alpha-dilithium oxide
functional: MACE-MPA-0 (machine-learned potential)
volume: 8.4 Å³ per atom
expt.: volume 8.22 Å³/atom (diffraction)

ZrTi2Co3Cu6 (Fmmm)
functional: HSE06
volume: 12.5 Å³ per atom

Li2RhAl (F-43m)
functional: PBEsol
volume: 13.3 Å³ per atom
expt.: volume 13.57 Å³/atom (diffraction)

PdAu4In (P-1)
functional: PBEsol
volume: 17.1 Å³ per atom

Sc2Bi2Sb2Te9 (Cm)
functional: rVV10
volume: 34.0 Å³ per atom

Al5In3Se8 (Cm)
functional: rev-vdW-DF2
volume: 26.8 Å³ per atom

Ba2H2Br3Cl (Pm)
functional: PBEsol
volume: 26.7 Å³ per atom

Sr-åkermanite (distrontium magnesium disilicate) (P-42_1m)
functional: rigid-ion Morse (force field)
volume: 14.5 Å³ per atom
expt.: volume 13.81 Å³/atom (293 K, diffraction)